Computed values

- B2 MnV: DFT (PBEsol) cell length a 2.837 angstrom, theoretical density 7.698 g/cc, average nearest-neighbour interatomic distance 2.457 angstrom, shortest V–neighbor distance in the first coordination shell 2.457 angstrom, longest V bond length in the first coordination shell 2.457 angstrom; vs measured: a = 2.904 Å (powder, X-ray Debye-Scherrer)
- monoclinic NiCoMo2Si8 (P2/m), at 8 GPa: DFT (PBE) cell length a 6.290 angstrom, lattice parameter b 3.616 angstrom, cell length c 7.582 angstrom, theoretical density 5.355 g/cc, average nearest-neighbour interatomic distance 2.302 angstrom, shortest Mo–neighbor distance in the first coordination shell 2.505 angstrom
- Os2B3C (Pmn21), at 8 GPa: DFT (PBE) cell length a 2.823 angstrom, lattice parameter b 8.263 angstrom, cell length c 4.582 angstrom, theoretical density 13.20 g/cc, average nearest-neighbour interatomic distance 1.865 angstrom, shortest B–neighbor distance in the first coordination shell 1.668 angstrom
- cubic W4K3S12 (Im-3m), at 8 GPa: DFT (PBEsol) cell length a 9.178 angstrom, theoretical density 5.315 g/cc, average nearest-neighbour interatomic distance 2.445 angstrom, average S-site bond length (2 nearest neighbors) 2.295 angstrom
- monoclinic ordered Zr0.5Ti0.5Si (P2_1/m): DFT (PBE) cell length a 5.183 angstrom, lattice parameter b 3.723 angstrom, cell length c 6.811 angstrom, theoretical density 4.935 g/cc, average nearest-neighbour interatomic distance 2.550 angstrom, β (conventional cell) 91.18 degrees
- trigonal VNbTa2C2 (P3m1): DFT (PBE) cell length a 3.083 angstrom, cell length c 19.42 angstrom, theoretical density 11.01 g/cc, average nearest-neighbour interatomic distance 2.150 angstrom
- tetragonal ordered Cd0.5Zn0.5S (P-4m2), (001)-plane biaxial strain: +0.75%: DFT (PBEsol) cell length a 3.963 angstrom, cell length c 5.600 angstrom, theoretical density 4.568 g/cc, average nearest-neighbour interatomic distance 2.387 angstrom, shortest Cd–neighbor distance in the first coordination shell 2.513 angstrom, longest Cd bond length in the first coordination shell 2.513 angstrom
- AlB3N4 (R3m), at 3 GPa: DFT (PBE) cell length a 2.702 angstrom, cell length c 26.65 angstrom, theoretical density 3.413 g/cc, average nearest-neighbour interatomic distance 1.579 angstrom, shortest B–neighbor distance in the first coordination shell 1.525 angstrom, longest B bond length in the first coordination shell 1.648 angstrom
- orthorhombic NiRb2Te2 (Immm), -2% [010] uniaxial strain: DFT (PBE) cell length a 3.922 angstrom, lattice parameter b 8.018 angstrom, cell length c 10.97 angstrom, theoretical density 4.666 g/cc, average nearest-neighbour interatomic distance 3.016 angstrom, shortest Rb–neighbor distance in the first coordination shell 3.696 angstrom
- orthorhombic Nb2Ru2ZrN5 (Imm2), at 5 GPa: DFT (PBE) cell length a 3.245 angstrom, lattice parameter b 4.355 angstrom, cell length c 14.79 angstrom, theoretical density 8.725 g/cc, average nearest-neighbour interatomic distance 2.149 angstrom, shortest N–neighbor distance in the first coordination shell 2.115 angstrom
- orthorhombic Sn3Ba2 (Immm), (010)-plane biaxial strain: +0.8%: DFT (PBEsol) cell length a 5.074 angstrom, lattice parameter b 6.493 angstrom, cell length c 10.59 angstrom, theoretical density 6.006 g/cc, average nearest-neighbour interatomic distance 3.259 angstrom, shortest Ba–neighbor distance in the first coordination shell 3.596 angstrom
- orthorhombic Ni3PtGe4 (Cmmm), at 6 GPa: DFT (PBEsol) cell length a 5.811 angstrom, lattice parameter b 11.68 angstrom, cell length c 3.040 angstrom, theoretical density 10.65 g/cc, average nearest-neighbour interatomic distance 2.543 angstrom, shortest Pt–neighbor distance in the first coordination shell 2.649 angstrom
- monoclinic ordered Ge1.5Si1.5N4 (C2), +3.6% [100] uniaxial strain: DFT (PBE) cell length a 9.770 angstrom, lattice parameter b 6.561 angstrom, cell length c 6.745 angstrom, theoretical density 4.530 g/cc, average nearest-neighbour interatomic distance 1.781 angstrom, shortest Ge–neighbor distance in the first coordination shell 1.851 angstrom
- w-BN (P63mc): DFT-LDA cell length a 2.527 angstrom, cell length c 4.181 angstrom, theoretical density 3.565 g/cc, average nearest-neighbour interatomic distance 1.551 angstrom, shortest N–neighbor distance in the first coordination shell 1.551 angstrom, longest N bond length in the first coordination shell 1.565 angstrom; vs measured: a = 2.55, c = 4.213 Å (w-BN, 298 K, X-ray structural analysis), density = 3.48 g/cm³ (wurtzite, 300 K)
- orthorhombic Au7Pd (Cmmm), -3% [100] uniaxial strain: DFT (PBEsol) cell length a 5.607 angstrom, lattice parameter b 16.45 angstrom, cell length c 2.919 angstrom, theoretical density 18.32 g/cc, average nearest-neighbour interatomic distance 2.787 angstrom, shortest Au–neighbor distance in the first coordination shell 2.771 angstrom
- hexagonal FeZn4LuO7 (P6_3/mmc): PBE+U cell length a 3.363 angstrom, cell length c 33.25 angstrom; vs measured: a = 3.327, c = 32.53 Å ((1,4)-type)
- zinc-blende cobalt mononitride: DFT (PBE) cell length a 4.248 angstrom, theoretical density 6.321 g/cc, average nearest-neighbour interatomic distance 1.839 angstrom, shortest Co–neighbor distance in the first coordination shell 1.839 angstrom, longest Co bond length in the first coordination shell 1.839 angstrom; vs measured: a = 4.297 Å (zincblende)
- orthorhombic CuCo2Ru (Imm2), -1.5% [010] uniaxial strain: DFT (PBEsol) cell length a 2.556 angstrom, lattice parameter b 8.018 angstrom, cell length c 4.426 angstrom, theoretical density 10.34 g/cc, average nearest-neighbour interatomic distance 2.484 angstrom, shortest Co–neighbor distance in the first coordination shell 2.483 angstrom
- HTT lanthanum copper oxide, (110)-plane biaxial strain: +1.2%: DFT (PBEsol) cell length a 3.759 angstrom, cell length c 13.21 angstrom, theoretical density 7.218 g/cc, average nearest-neighbour interatomic distance 2.135 angstrom, shortest Cu–neighbor distance in the first coordination shell 1.879 angstrom, longest Cu bond length in the first coordination shell 1.879 angstrom; vs measured: unstrained La2CuO4 (Cmce): density = 7.03 g/cm³ (single crystal, annealed in N2); unstrained La2CuO4 (tetragonal, I4/mmm): a = 3.81, c = 13.18 Å
- trigonal gadolinium oxyselenide (P-3m1), +0.75% [0001] uniaxial strain: DFT (PBEsol) cell length a 3.844 angstrom, cell length c 6.865 angstrom, theoretical density 8.043 g/cc, average nearest-neighbour interatomic distance 2.432 angstrom, shortest O–neighbor distance in the first coordination shell 2.295 angstrom, longest O bond length in the first coordination shell 2.304 angstrom; vs measured: unstrained Gd2O2Se (hexagonal La2O3 type, P-3m1): a = 3.873, c = 6.854 Å
- SrAgBi (P63/mmc): DFT (PBE) cell length a 4.938 angstrom, cell length c 8.797 angstrom, theoretical density 7.230 g/cc, average nearest-neighbour interatomic distance 3.101 angstrom; vs measured: a = 4.876, c = 8.48 Å
- trigonal Mn2SrAs2 (P-3m1), (0001)-plane biaxial strain: +2%: DFT (PBEsol) (remark: not the ground state) cell length a 4.041 angstrom, cell length c 7.168 angstrom, theoretical density 5.689 g/cc, average nearest-neighbour interatomic distance 2.518 angstrom, shortest Mn–neighbor distance in the first coordination shell 2.375 angstrom, longest Mn bond length in the first coordination shell 2.447 angstrom; vs measured: Mn2SrAs2 (trigonal, corrugated honeycomb Mn layers, P-3m1): a = 4.29, c = 7.24 Å (single crystal, 5 K, single-crystal neutron diffraction)
- MnVSi2 (P21), -2.4% uniaxial strain along [010]: DFT (PBEsol) cell length a 4.605 angstrom, lattice parameter b 4.478 angstrom, cell length c 4.610 angstrom, theoretical density 5.663 g/cc, average nearest-neighbour interatomic distance 2.305 angstrom, shortest Si–neighbor distance in the first coordination shell 2.235 angstrom
- W6Co2Ni4B (Fd-3m): DFT (PBE) cell length a 10.95 angstrom